| compound | symmetry | case | theory | remark | mean atomic volume [Å³ per atom] | expt. |
|---|---|---|---|---|---|---|
| GeSiO4 | C2 | - | GGA-PBE | - | 16.2 | - |
| CoZn3 | P42/mnm | - | SevenNet-l3i5 (machine-learned potential) | - | 15.5 | - |
| YIn2AlO6 | R3 | - | r2SCAN meta-GGA | - | 11.8 | - |
| wurtzite ZnO | P63mc | -0.75% biaxial strain in the (0001) plane | GGA-PBEsol | - | 11.7 | unstrained ZnO (P63mc): volume = 11.90 Å³/atom (293 K, diffraction) |
| MgZnTe2 | P3m1 | -1.6% biaxial strain in the (0001) plane | GGA-PBEsol | - | 30.0 | - |
| GeSi3O8 | C2/m | - | GGA-PBE | - | 8.4 | - |
| Au7Ag3Sn2Bi3 | P3m1 | - | PET-OMat-S (machine-learned potential) | - | 23.7 | - |
| Fe3Co4Pt5 | Pmmm | - | GGA-PBE | - | 13.4 | - |
| LuScTa2O8 | P2 | (001) in-plane biaxial strain of -1.6% | MACE-MPA-0 (machine-learned potential) | - | 12.1 | - |
| MgNiZn | Imma | -2.25% uniaxial strain along [100] | SevenNet-l3i5 (machine-learned potential) | - | 14.5 | - |
| mcconnellite (CuCrO2) | - | - | DFT-LDA | not the ground state | 10.4 | volume = 10.91 Å³/atom (diffraction) |
| Co4GeSi3 | R3 | - | GGA-PBE | - | 11.3 | - |
| Sn2Si3 | C2/m | - | GFN1-xTB (tight binding) | - | 25.3 | - |
| GaB5N5P | P3m1 | +1.2% biaxial strain in the (0001) plane | PET-OMat-S (machine-learned potential) | - | 7.9 | - |
| Fe2NiO3 | C2/m | - | PBE+U | - | 10.2 | - |
| CdZnTe2 | P3m1 | - | PET-OMat-S (machine-learned potential) | - | 32.9 | - |
| Ta2MoLi | Fm-3m | - | GGA-PBE | - | 16.4 | - |
| Sc2GaN3 | I4/mmm | - | DFT-LDA | - | 10.4 | - |
| MnFe2Co2Ni7 | Amm2 | -2.4% biaxial strain in the (001) plane | MEAM (force field) | - | 11.0 | - |
| beta-Ga2O3 | C2/m | +1% biaxial strain in the (001) plane | GGA-PBE | - | 11.2 | unstrained Ga2O3 (C2/m): volume = 10.44 Å³/atom (273 K, diffraction) |
| beta-AlNi | - | (111) in-plane biaxial strain of +3% | GGA-PBE | - | 12.7 | unstrained AlNi (Pm-3m): volume = 11.96 Å³/atom (diffraction) |
| TaSiC2 | P63mc | - | GGA-PBE | - | 12.5 | - |
| GeSb2Se2Te2 | I-4m2 | - | GGA-PBEsol | - | 28.4 | - |
| Ga2TeS | Fmmm | under an applied pressure of 3 GPa | PET-OMAD-S (machine-learned potential) | - | 21.8 | - |